| Compound | Space group | Theory | Result | lab value |
|---|---|---|---|---|
| LiScSe2 | P-3m1 | PET-OMAD-S (machine-learned potential) | elastic constant C44 23.76 GPa; Poisson's ratio (Hill) 0.215; longitudinal sound speed in the polycrystalline material 4.348 km s⁻¹; transverse wave speed c_T in a polycrystalline solid 2.619 km s⁻¹; elastic-constant Debye temperature T_D 318.1 K | - |
| MoFe2AlN | P4/mmm | SevenNet-l3i5 (machine-learned potential) | elastic constant C44 65.02 GPa; Poisson's ratio (Hill) 0.364; longitudinal sound speed in the polycrystalline material 7.166 km s⁻¹; transverse wave speed c_T in a polycrystalline solid 3.308 km s⁻¹; elastic-constant Debye temperature T_D 492.7 K | - |
| CaLaS2 | P4/mmm | PET-OMAD-S (machine-learned potential) | elastic constant C44 23.53 GPa; Poisson's ratio (Hill) 0.268; longitudinal sound speed in the polycrystalline material 5.274 km s⁻¹; transverse wave speed c_T in a polycrystalline solid 2.968 km s⁻¹; elastic-constant Debye temperature T_D 343.4 K | - |
| RuCuTi2 | Fm-3m | r²SCAN | elastic constant C44 80.91 GPa; Poisson's ratio (Hill) 0.380; longitudinal sound speed in the polycrystalline material 5.767 km s⁻¹; transverse wave speed c_T in a polycrystalline solid 2.537 km s⁻¹; elastic-constant Debye temperature T_D 350.4 K | - |
| SrPtF | R-3m | PET-MAD-S 1.6 (machine-learned potential) | elastic constant C44 27.92 GPa; Poisson's ratio (Hill) 0.352; longitudinal sound speed in the polycrystalline material 4.068 km s⁻¹; transverse wave speed c_T in a polycrystalline solid 1.943 km s⁻¹; elastic-constant Debye temperature T_D 236.3 K | - |
| TiHfCN | I-4m2 | MACE-MPA-0 (machine-learned potential) | elastic constant C44 180.8 GPa; Poisson's ratio (Hill) 0.212; longitudinal sound speed in the polycrystalline material 7.482 km s⁻¹; transverse wave speed c_T in a polycrystalline solid 4.523 km s⁻¹; elastic-constant Debye temperature T_D 668.4 K | TiHfCN (alloy, Fm-3m): Poisson's ratio = 0.21 (sound velocity) |
| BaIn2 | P6/mmm | PET-OMat-S (machine-learned potential) | elastic constant C44 16.41 GPa; Poisson's ratio (Hill) 0.292; longitudinal sound speed in the polycrystalline material 2.816 km s⁻¹; transverse wave speed c_T in a polycrystalline solid 1.527 km s⁻¹; elastic-constant Debye temperature T_D 152.6 K | - |
| MnCo3Ga4 | P4/mmm | PET-OMat-S (machine-learned potential) | elastic constant C44 92.09 GPa; Poisson's ratio (Hill) 0.309; longitudinal sound speed in the polycrystalline material 5.223 km s⁻¹; transverse wave speed c_T in a polycrystalline solid 2.745 km s⁻¹; elastic-constant Debye temperature T_D 395.4 K | - |
| BaPdH6 | R-3m | PET-MAD-S 1.6 (machine-learned potential) | elastic constant C44 23.80 GPa; Poisson's ratio (Hill) 0.240; longitudinal sound speed in the polycrystalline material 3.655 km s⁻¹; transverse wave speed c_T in a polycrystalline solid 2.136 km s⁻¹; elastic-constant Debye temperature T_D 308.1 K | - |
| Sn2GeSe6 | R-3 | rVV10 | elastic constant C44 7.30 GPa; Poisson's ratio (Hill) 0.314 | - |
| NiAu4Cu2 | I4/mmm | EAM (force field) | elastic constant C44 59.38 GPa; Poisson's ratio (Hill) 0.383; longitudinal sound speed in the polycrystalline material 3.310 km s⁻¹; transverse wave speed c_T in a polycrystalline solid 1.441 km s⁻¹; elastic-constant Debye temperature T_D 193.4 K | - |
| Mg3PdZn2 | P4/mmm | PET-MAD-S 1.6 (machine-learned potential) | elastic constant C44 58.57 GPa; Poisson's ratio (Hill) 0.288 | - |
| Nd2Ni2GeSi | P-6m2 | PET-OMat-S (machine-learned potential) | elastic constant C44 38.22 GPa; Poisson's ratio (Hill) 0.347; longitudinal sound speed in the polycrystalline material 4.356 km s⁻¹; transverse wave speed c_T in a polycrystalline solid 2.107 km s⁻¹; elastic-constant Debye temperature T_D 259.7 K | - |
| Pb2BO3Br | P321 | SevenNet-0 (machine-learned potential) | elastic constant C44 7.46 GPa; Poisson's ratio (Hill) 0.325; longitudinal sound speed in the polycrystalline material 2.650 km s⁻¹; transverse wave speed c_T in a polycrystalline solid 1.349 km s⁻¹; elastic-constant Debye temperature T_D 161.5 K | - |
| Al4AsSb3 | I-42m | PET-OMAD-S (machine-learned potential) | elastic constant C44 39.52 GPa; Poisson's ratio (Hill) 0.263; theoretical Vickers hardness (H_v, empirical model) 4.628 GPa; longitudinal sound speed in the polycrystalline material 4.795 km s⁻¹; transverse wave speed c_T in a polycrystalline solid 2.718 km s⁻¹; elastic-constant Debye temperature T_D 298.4 K | - |
| Ag3BiTe4 | I-42m | PET-OMAD-S (machine-learned potential) | elastic constant C44 9.97 GPa; Poisson's ratio (Hill) 0.423; longitudinal sound speed in the polycrystalline material 2.825 km s⁻¹; transverse wave speed c_T in a polycrystalline solid 1.033 km s⁻¹; elastic-constant Debye temperature T_D 109.0 K | - |
| NbNiGe | I4/mmm | MACE-MPA-0 (machine-learned potential) | elastic constant C44 61.10 GPa; Poisson's ratio (Hill) 0.334; longitudinal sound speed in the polycrystalline material 5.709 km s⁻¹; transverse wave speed c_T in a polycrystalline solid 2.849 km s⁻¹; elastic-constant Debye temperature T_D 390.8 K | - |
| ordered GdCuGe0.5Sn0.5 | P-6m2 | HSE | elastic constant C44 58.85 GPa; max. atomic spin moment m_s 7.131 Bohr magnetons; Poisson's ratio (Hill) 0.228; longitudinal sound speed in the polycrystalline material 4.306 km s⁻¹; transverse wave speed c_T in a polycrystalline solid 2.557 km s⁻¹; elastic-constant Debye temperature T_D 304.4 K | - |
| RbBa2TlI6 | R3 | PET-MAD-S 1.6 (machine-learned potential) | elastic constant C44 3.48 GPa; Poisson's ratio (Hill) 0.401; longitudinal sound speed in the polycrystalline material 1.911 km s⁻¹; transverse wave speed c_T in a polycrystalline solid 0.779 km s⁻¹; elastic-constant Debye temperature T_D 69.57 K | - |
| ordered Pt4PdZn0.5Hg0.5 | I4/mmm | MACE-MPA-0 (machine-learned potential) | elastic constant C44 66.23 GPa; Poisson's ratio (Hill) 0.377; longitudinal sound speed in the polycrystalline material 3.932 km s⁻¹; transverse wave speed c_T in a polycrystalline solid 1.749 km s⁻¹; elastic-constant Debye temperature T_D 234.2 K | - |
| Ba2SrMn2O8 | R-3m | PET-OMat-S (machine-learned potential) | elastic constant C44 27.64 GPa; highest zone-center phonon frequency of the computed cell 842.4 cm-1; Poisson's ratio (Hill) 0.322; longitudinal sound speed in the polycrystalline material 4.667 km s⁻¹; transverse wave speed c_T in a polycrystalline solid 2.394 km s⁻¹; elastic-constant Debye temperature T_D 318.6 K | - |
| Mg3Hg4S5Se2 | R3m | MACE-MPA-0 (machine-learned potential) | elastic constant C44 14.13 GPa; Poisson's ratio (Hill) 0.347; longitudinal sound speed in the polycrystalline material 3.621 km s⁻¹; transverse wave speed c_T in a polycrystalline solid 1.754 km s⁻¹; elastic-constant Debye temperature T_D 196.5 K | - |
| Sr2ScO4 | I4/mmm | HSE | elastic constant C44 39.75 GPa; Poisson's ratio (Hill) 0.291; longitudinal sound speed in the polycrystalline material 6.343 km s⁻¹; transverse wave speed c_T in a polycrystalline solid 3.445 km s⁻¹; elastic-constant Debye temperature T_D 463.7 K | - |
| Zr4InO2Se | P-6m2 | SevenNet-0 (machine-learned potential) | elastic constant C44 62.36 GPa; Poisson's ratio (Hill) 0.362; longitudinal sound speed in the polycrystalline material 5.892 km s⁻¹; transverse wave speed c_T in a polycrystalline solid 2.736 km s⁻¹; elastic-constant Debye temperature T_D 362.0 K | - |